Simulation summary

At the DFT (r2SCAN) level, ZrNbPb$_{2}$O$_{6}$ (P4/mmm, No. 123) ((001) in-plane biaxial strain of +2%, no out-of-plane cell relaxation) shows an average DOS within approximately ±0.2 eV of the Fermi level of 0.374 states/eV per atom, a ΔE vs. the undeformed cell of 13.64 meV/atom and an average in-plane stress (tensile positive) of 7.394 GPa.

At the DFT (PBEsol) level, Al$_{2}$Co$_{3}$Rh$_{3}$ (P$\bar{6}$m2, No. 187) (remark: doubtful) shows an average DOS within approximately ±0.2 eV of the Fermi level of 1.539 states/eV per atom.

According to WC, Mo (Im$\bar{3}$m, No. 229) has an average DOS within approximately ±0.2 eV of the Fermi level of 0.631 states/eV per atom and an average electron speed at the Fermi level of 7.721 10⁵ m/s.

According to r²SCAN+rVV10, Nb$_{2}$TaN$_{3}$ (Cm, No. 8) (under biaxial strain of -2.4% in the (001) plane) has an average DOS within approximately ±0.2 eV of the Fermi level of 0.060 states/eV per atom.

According to WC+SOC, BiTl$_{2}$Rb (Fm$\bar{3}$m, No. 225) has an average DOS within approximately ±0.2 eV of the Fermi level of 0.153 states/eV per atom and an average electron speed at the Fermi level of 3.980 10⁵ m/s.

According to DFT (LDA), α-Sn (Fd-3m) has an average DOS within approximately ±0.2 eV of the Fermi level of 0.029 states/eV per atom, a G$_{VRH}$ of 27.81 GPa, a Hill Young's modulus E$_{H}$ of 69.36 GPa, a single-crystal elastic constant C11 of 72.33 GPa, a single-crystal elastic constant C12 of 32.37 GPa and a single-crystal elastic constant C44 of 34.71 GPa. In the lab, it shows a C11 of 69 GPa (gray tin, 300 K), a C12 of 29.3 GPa (gray tin) and a C44 of 36.2 GPa (inelastic neutron scattering). In the lab, Sn (I41/amd) shows a Young's modulus of 50 GPa (293 K, annealed). In the lab, Sn (β-Sn (white), I41/amd) shows a shear modulus of 19.9 GPa.

At the DFT (PBE) level, Zn$_{2}$SrSb$_{2}$ (P$\bar{3}$m1, No. 164) (at 4 GPa) shows an average DOS within approximately ±0.2 eV of the Fermi level of 0.042 states/eV per atom.

According to DFT (PBE), Ga$_{2}$In$_{2}$N$_{3}$Sb (Pm, No. 6) has an average DOS within approximately ±0.2 eV of the Fermi level of 0.148 states/eV per atom.